formula	space group	system	method	remark	cell volume per atom [Å³ per atom]	measured
Nb$_{6}$MoRu	Cmmm	-	r2SCAN	-	17	-
BaSrGeAs$_{2}$	P2$_{1}$	-	r2SCAN	-	30	-
La$_{4}$AsTe$_{3}$	R-3m	-	r2SCAN	-	33	-
Sr3Zn	P4/mmm	+2% biaxial strain in the (001) plane	vdW-DF2	-	44	-
LuSe5	Cmcm	-	rev-vdW-DF2	-	27	-
InBP$_{2}$	P3m1	-	PET-OMat-S (machine-learned potential)	-	18	-
MoNi$_{4}$Pd$_{2}$Zn	P-4m2	-	r2SCAN	-	12	-
RhSn$_{4}$	P3$_{1}$21	under 0.5 GPa pressure	PBEsol	-	23	-
Co$_{3}$Pd	P6$_{3}$/mmc	nonmagnetic calculation	r2SCAN	-	11	-
C$_{24}$H$_{16}$	P2$_{1}$	under 8 GPa pressure	r2SCAN+D3(BJ)	doubtful: the cell isn't fully relaxed	7	C24H16 (P21) at ambient pressure: volume = 9.31 Å³/atom (293 K, diffraction)
Y$_{7}$Ir$_{2}$Te$_{2}$	Imm2	+0.5% (010) biaxial strain	PBEsol	-	26	-
Zn2CrAl3O8	R-3m	-	PET-OMat-S (machine-learned potential)	-	10	-
NiAg8	I4/mmm	-	PET-OMat-S (machine-learned potential)	-	17	-
AuSe	C2/c	-	PBEsol	-	22	AuSe (C2/m): volume = 23.11 Å³/atom (diffraction)
CrS	P6$_{3}$/mmc	-	LDA	not the ground state; doubtful: it relaxed to a cell whose proportions differ from the given one's by over 8%	12	volume = 14.81 Å³/atom (diffraction)
VNi$_{2}$Zn$_{3}$	P4/mmm	-	PBEsol	-	12	-